Formula	Space group	Case	measured	Functional	Remark	Result
Mg4PtSi2	R-3m	(11-20) surface, 4.4 Å film	-	r2SCAN	-	DOS within ~0.2 eV of EF 0.415 states/eV per atom
HfB12	Fm-3m	(001) surface, 7.3 Å film	-	HSE06	doubtful: it includes the strain energy of another functional's geometry	surface formation energy 4.2 J/m²
L10 NiMn	P4/mmm	-	-	PBEsol	-	volumetric mass density 7.975 g/cc; average nearest-neighbor distance 2.486 Å; average nearest-neighbor distance around Mn (CN = 12) 2.614 Å
Co2Ru10Mo3Ta	I4/mmm	-	-	r2SCAN	-	volumetric mass density 12.05 g/cc; average nearest-neighbor distance 2.644 Å; lattice parameter a 5.395 Å; lattice constant c 15.12 Å; average nearest-neighbor distance around Ta (CN = 12) 2.735 Å; average nearest-neighbor distance around Mo (CN = 12) 2.675 Å
ordered Ga0.4Al0.6P0.2As0.8	R3m	-	-	PBEsol	-	effective mass of electrons 0.11 m0
SrAg2Al2	P4/nmm	(110) surface, 6.6 Å film	-	PBEsol	-	work function φ 3.5 eV
InGaAl2P4	I-4	neutral P vacancy, 32-atom cell	-	PBEsol	-	calculated largest spacing between adjacent energy levels near the Fermi level 0.603 eV; calculated gap between the highest occupied and lowest unoccupied levels 0.000 eV
AgCo4Ir3	P2/m	-	-	LDA	-	DOS within ~0.4 eV of EF 1.354 states/eV per atom; spin polarization around the Fermi energy -24.66 %; highest spin moment of any atom 1.659 Bohr magnetons
delafossite AgAlO2	R-3m	Rh substituting for Ag, 1 in 7	undoped AgAlO2 (R-3m): optical gap 3.6 eV (powder, diffuse reflectance)	HSE06	doubtful	calculated largest spacing between adjacent energy levels near the Fermi level 1.161 eV
Pt2RuO6	P-31m	-	-	rVV10	-	cell volume per atom 12 Å³/atom
ordered Cd0.2Zn0.8Se0.2Te0.8	Cm	Cd-site Ag, substituted fraction x = 1/5	-	MACE-MPA-0 (machine-learned potential)	-	substitutional energy 0.7 eV
ordered Ba0.5Sr0.5Au3Ga2	P6/mmm	-	-	r2SCAN	doubtful	DOS within ~0.4 eV of EF 0.441 states/eV per atom
Mo2TiGe6	C222	neutral Ge-site vacancy (next to 5 Ge, 2 Mo and 3 Ti), pure-element reservoirs, 36-atom supercell	-	PBEsol	-	E_f 1.2 eV
(110)-oriented half-Heusler SnPtSc surface	-	4.5-Å-thick slab	-	BEEF-vdW	-	surface formation energy 1.2 J/m²
RbCN5O2	P1	N-site Si (site 4 of 5), substituted fraction x = 1/20	-	PBEsol	doubtful: it relaxed to a cell whose proportions differ from the given one's by over 8%	substitutional energy -2.2 eV
ordered Sn0.5Ge0.25Si0.25O2	C2	Sn-site Sb, substituted fraction x = 1/4	-	r2SCAN	doubtful: it includes the strain energy of another functional's geometry	substitutional energy 1.5 eV